DFT-PBEsol run on strontium indium lead chloride (SrIn₂PbCl₆) [R3, rhombohedral] finished: volume = 32.6 Å³/atom
vdW-DF3-opt2 run on KRhSe2 [R-3m] finished: volume = 22.6 Å³/atom
optB88-vdW run on CaRh2GaSi [I4mm], at 10 GPa finished: volume = 16.5 Å³/atom
MACE-MPA-0 (machine-learned potential) run on Ti6InGa [P-6m2] finished: volume = 17.3 Å³/atom
SevenNet-0+D3(BJ) (machine-learned potential) run on Zn₄S₂SeTe [Amm2, orthorhombic] finished: volume = 22.4 Å³/atom
HISS run on Pb₂Fe₂OS₂F₂ [I4/mmm, tetragonal] finished: volume = 16.7 Å³/atom
rVV10 run on AsSe [R-3m, rhombohedral] finished: volume = 22.9 Å³/atom [measured: AsSe (P21/c): volume = 26.61 Å³/atom (diffraction)]
HSE12 run on Ag₂CdSiSSe₃ [Cm, monoclinic], biaxial ε_∥ = +2%, (001) plane finished: volume = 25.3 Å³/atom
DFT-HSE06 run on Ba₅SrS₂Se₄ [C2/m, monoclinic] finished: volume = 34.3 Å³/atom
DFT-PBEsol run on sodium tantalum oxide (Na₇TaO₆) [R3, rhombohedral] finished: volume = 13.0 Å³/atom
rigid-ion Morse (force field) run on ilmenite NiTiO3 [R-3], +1.5% uniaxial strain along [1-100] (remark: not the ground state) finished: volume = 10.5 Å³/atom [measured: unstrained NiTiO3 (R-3): volume = 10.11 Å³/atom (diffraction)]
r2SCAN-L run on Hf-V-Al compound HfV₂Al₄ [I4/mmm, tetragonal] finished: volume = 15.4 Å³/atom
revTPSS run on VNi [P4/mmm] finished: volume = 11.4 Å³/atom
rVV10 run on Hf₃SnSe₆Te₂ [P2/m, monoclinic] finished: volume = 28.3 Å³/atom
AM05 run on gallium aluminum antimonide (GaAl₄Sb₅) [Cm, monoclinic] finished: volume = 29.4 Å³/atom
SCAN+rVV10 run on zirconium vanadium arsenide (ZrVAs) [Fmmm, orthorhombic] finished: volume = 16.4 Å³/atom
SOGGA11 run on In₅PAs₄ [I-4m2, tetragonal], biaxial ε_∥ = +1.2%, (001) plane finished: volume = 28.6 Å³/atom
DFT-PBEsol run on InGa2Al2N5 [Cm] finished: volume = 11.7 Å³/atom
SevenNet-0 (machine-learned potential) run on V-Cr compound V₅Cr₃ [R32, rhombohedral] finished: volume = 12.7 Å³/atom
DFT-PBEsol run on scandium hafnium zirconium nitride (Sc₄HfZrN₄) [C2/m, monoclinic] finished: volume = 13.7 Å³/atom
DFT (LDA) run on Ca3Ag2Ga [P4/mmm] finished: volume = 22.7 Å³/atom
bond-order (force field) run on zinc telluride (ZnTe) [P6₄22, hexagonal], biaxial ε_∥ = +1.2%, (11-20) plane (remark: doubtful: it relaxed to a cell whose proportions differ from the given one's by over 8%) finished: volume = 24.9 Å³/atom [measured: unstrained ZnTe (F-43m): volume = 28.08 Å³/atom (diffraction)]
PBEsol+D3(BJ) run on strontium gallium phosphide (SrGa₂P₂) [R-3m, rhombohedral] finished: volume = 21.5 Å³/atom
MACE-MPA-0+D3(BJ) (machine-learned potential) run on Hf₃TeS₂H₃Br₃ [Cm, monoclinic] finished: volume = 18.8 Å³/atom